First-principles data

In the lab, YbIn3 (Pm-3m) shows a volume of 24.51 Å³/atom (diffraction). revTPSS predicts that L12 YbIn3 has a volume per atom of 23.3 A^3/atom.
In the lab, Pd3Pb (Pm-3m) shows a = 4.021 Å (Cu3Au type, alloy in Pd3Pb + Pd3Pb2 two-phase field, X-ray diffraction). PBE gives cubic Pd-Pb compound Pd3Pb [Pm-3m] an a-axis lattice constant of 4.111 Å.
As measured, Cr23C6 (Fm-3m) has a formation enthalpy of -364.84 kJ/mol, or -0.13039 eV/atom. r2SCAN+D3 predicts that cubic chromium carbide (Cr23C6) [Fm-3m] has a formation energy from the elements of 0.07 eV per atom.
When Pb5S2I6 (C2/m) is measured, the volume is 35.26 Å³/atom (diffraction). BEEF-vdW predicts that monoclinic Pb5S2I6 [C2/m] has a volume per atom of 40.0 A^3/atom.
Measurements on Ba4Cu3Ge20 (Pm-3n) find a volume of 22.53 Å³/atom (diffraction). revPBE+D3 gives Ba4Cu3Ge20 [Pm-3n] a volume per atom of 22.3 A^3/atom.
Measurements on DyNiSb (F-43m) find a = 6.298 Å (powder). BLYP predicts that DyNiSb [F-43m] has an a-axis lattice constant of 6.468 Å.
PBE0 gives alpha-AgGaO2 a C33 of 447 GPa, a C44 of 13.7 GPa and a C66 of 80.6 GPa.
Measurements on CaAl4O7 (C2/c) find a = 12.894, b = 8.89, c = 5.449 Å (powder, X-ray diffraction, on the paper's own axes). RPBE gives grossite (CaAl4O7) an a-axis lattice constant of 13.095 Å, a length of lattice vector b of 9.038 Å, a length of lattice vector c of 5.543 Å and an angle between the a and c axes of 106.00 deg.
In the lab, FeCr2O4 (Fd-3m) shows a shear modulus of 104.9 GPa (chromite, spinel, single crystal, 298 K), a C11 of 322.5 GPa (chromite, single crystal, 298 K) and a C12 of 144 GPa (chromite, spinel, single crystal, 298 K). BLYP gives spinel FeCr2O4 an isotropic shear modulus of 73.1 GPa, an E (polycrystalline average) of 191 GPa, an effective isotropic Poisson ratio of 0.309, a C11 of 241 GPa, a C12 of 129 GPa and a C13 of 129 GPa.
As measured, RbSb (P212121) has a formation enthalpy of -100 kJ/mol (298.15 K, National Bureau of Standards selected value). r2SCAN+rVV10, corrected for spin-orbit coupling predicts that orthorhombic rubidium antimonide (RbSb) [P212121] has a formation energy from the elements of -0.57 eV per atom.
r²SCAN gives monoclinic CsSbSe2 [P21/c] an a-axis lattice constant of 7.833 Å, a length of lattice vector b of 10.288 Å, a length of lattice vector c of 7.494 Å and an angle between the a and c axes of 102.21 deg.
In the lab, Sb (amorphous) shows a band gap of 0.1 eV. vdW-DF-cx predicts that rhombohedral Sb [R-3m] has a calculated electronic band gap of 0.00 eV.
HSE06, corrected for spin-orbit coupling gives galenobismutite (PbBi2S4) (remark: it relaxed far from the starting structure) a calculated electronic band gap of 1.03 eV.
Experiment gives Ni3S4 (Fd-3m) a formation enthalpy of -301.1 kJ/mol, or -0.4458 eV/atom (298.15 K, assessed value in thermochemical tables). HSE06 gives polydymite (Ni3S4) a formation energy from the elements of -0.49 eV per atom.
Measurements on KOs2O6 (Fd-3m) find a = 10.099 Å (β-pyrochlore). PBE0 predicts that cubic potassium osmium oxide (KOs2O6) [Fd-3m] has an a-axis lattice constant of 10.074 Å.
Experimentally, Pb2MnO4 (P-421c) has a volume of 14.98 Å³/atom (diffraction). PBE+D3 predicts that tetragonal lead manganese oxide (Pb2MnO4) [P-421c] has a volume per atom of 15.2 A^3/atom.